Simulation summary

DFT (PBE) predicts that the (001) surface of FeNiSi2 (space group P21) (13.4 Å film) (remark: doubtful) has a calculated E_gap of 0.00 eV.
r2SCAN+D3(BJ) gives Sn substituting for Sb in SbBr3 (space group R-3) (1 in 8) a total spin magnetic moment of the cell of 0.998 μ_B and a max. atomic spin moment ms of 0.288 μ_B.
r2SCAN meta-GGA gives a sheet of 1T-NbS2 (space group No. 164) (3 ML) a density of states N(E) averaged over approximately EF ± 0.2 eV of 0.554 states/eV per atom.
rev-vdW-DF2 gives a Ge atom occupying a Sb lattice site in ordered InSb0.25P0.75 (space group No. 215) (1 in every 4 substituted) a calculated energy gap between occupied and unoccupied states of 0.000 eV.
DFT (PBEsol) predicts that the (100) PtNiSi2 surface (space group No. 31) (film 3.5 angstroms in thickness) has a density of states N(E) averaged over approximately EF ± 0.2 eV of 0.584 states/eV per atom.
DFT (PBE) gives In substituting for Ge in CGeSi6 (space group P3m1) (1 in 4) a cell length a of 3.696 Å, a unit cell dimension c of 12.51 Å, a mean dopant-site bond length (CN = 4) of 2.512 Å and a ΔV/V (per-atom volumes) of 1.220 %.
HSE06@PBE gives the (10-10) LuF3 surface (space group No. 164) (film 13.4 angstroms in thickness) an IP of 11.17 eV.
PBE+D3(BJ) gives a sheet of ordered Hf0.5Ti0.5S3 (space group No. 6) (2 ML) a cleavage energy Ecl of 0.44 J/m^2.
DFT (PBEsol) predicts that ordered PbS0.6Te0.4 (space group No. 166) (remark: doubtful) has a directionally averaged hole effective mass (harmonic mean) of 0.106 m_e.
PET-OMat-S (machine-learned potential) predicts that CoAuSi2 (space group No. 26) has a volume per atom of 14.2 Å^3/atom.
TPSS gives the (001) TiGeO4 surface (space group No. 14) (film 7.4 angstroms in thickness) (remark: doubtful: it includes the strain energy of another functional's geometry) a surface energy of 1.18 J/m^2.
MACE-MPA-0+D3(BJ) (machine-learned potential) gives a sheet of ordered BiSbS0.5Te2.5 (space group No. 6) (1-layer) a cleavage energy Ecl of 0.42 J/m^2.
DFT (PBE) gives a neutral Ba vacancy (site 1 of 2) in Ba3ZrHf2O9 (space group P4/mmm) (30-atom cell, from the pure elements) (remark: doubtful: it includes the strain energy of another functional's geometry) a defect formation enthalpy ΔHf of 8.26 eV.
DFT (PBE) predicts that a Bi atom occupying a Sb lattice site (next to 4 Al) in ordered Ga0.6Al0.4Sb (space group No. 119) (20% Bi doping) has a cell length a of 4.446 Å, a unit cell dimension c of 31.08 Å, a mean dopant-site bond length (CN = 4) of 2.756 Å and a ΔV/V (per-atom volumes) of 2.032 %.
DFT (PBEsol) gives a neutral Au self-interstitial in fluorite-type AuIn2 (in the indium-rich limit, using a cell of 24 atoms) a defect formation enthalpy ΔHf of 1.51 eV.
DFT (PBE) predicts that SiGe3O8 (space group C2) has a directionally averaged hole effective mass (harmonic mean) of 2.956 m_e and a formation energy referenced to the P41212 phases of SiO2 and GeO2 of 7.586 meV atom⁻¹.
DFT (PBEsol) gives the (100) Y2Sc3N5 surface (space group No. 12) (film 19.0 angstroms in thickness) a surface energy of 2.85 J/m^2.
DFT (PBEsol) predicts that a Fe atom occupying a Zn lattice site in ordered Mg0.5Zn0.5O (space group No. 156) (1 in every 9 substituted) has a cell length a of 3.271 Å, a unit cell dimension c of 5.131 Å, a mean dopant-site bond length (CN = 4) of 1.972 Å and a ΔV/V (per-atom volumes) of 0.276 %.
DFT (PBE) gives the (100) Pt2InAs surface (space group No. 31) (film 7.4 angstroms in thickness) a density of states N(E) averaged over approximately EF ± 0.2 eV of 0.373 states/eV per atom.
DFT (PBEsol) predicts that the (110) NaCl-type SnSe surface (film 4.2 angstroms in thickness) has an electron affinity (EA) of 3.66 eV. Measurements on SnSe (orthorhombic (GeS-type, Pnma)) find an electron affinity of 4.03 eV ((100) face, photoemission plus optical absorption).
rev-vdW-DF2 gives PbSnNF (space group No. 25) a volume per atom of 18.9 Å^3/atom.
r2SCAN meta-GGA gives the (010) ordered Ni2Ge0.5Si0.5 surface (space group No. 31) (film 10.0 angstroms in thickness) (remark: doubtful: it includes the strain energy of another functional's geometry) a surface energy of 2.03 J/m^2.
PBE+D3(BJ) gives Mg2SnBr6 (space group C2/m) an effective mass of electrons of 2.84 m_e.
SevenNet-l3i5 (machine-learned potential) gives rock-salt RbF a frequency of the highest optical mode at Γ in the computed cell of 165.6 cm-1.
PET-OMAD-S (machine-learned potential) gives ordered ZrTa0.5Nb0.5N2 (space group No. 25) a bulk modulus B of 267 GPa.
DFT (PBE) gives zinc-blende ZnTe a volume per atom of 29.3 Å^3/atom. As measured, it has a volume of 28.22 Å³/atom (diffraction).
DFT-LDA gives ordered Mg0.25Cd0.25Zn0.5O (space group No. 38) a calculated E_gap of 0.68 eV.
r2SCAN meta-GGA gives a neutral vacancy on the C sublattice (site 1 of 2) in Ti3Ta3Al2C4 (space group No. 164) (cell size N_atoms = 48) a density of states N(E) averaged over approximately EF ± 0.4 eV of 0.357 states/eV per atom.
r2SCAN meta-GGA predicts that the (110) half-Heusler ScNiSb surface (film 4.3 angstroms in thickness) has an IP of 3.90 eV.
r2SCAN meta-GGA gives a sheet of 1T-FeI2 (1-layer) a density of states N(E) averaged over approximately EF ± 0.2 eV of 0.978 states/eV per atom, a spin polarisation in the vicinity of the Fermi level of -100 % and a max. atomic spin moment ms of 3.570 μ_B.
PBE+D3(BJ) predicts that a sheet of MnBi2Se2Te2 (space group No. 160) (1-layer) has a cleavage energy Ecl of 0.44 J/m^2.
DFT-LDA predicts that RhCuF8 (space group No. 44) has a lowest q = 0 optical phonon frequency ν_opt (minus sign if imaginary) of 28.01 cm-1.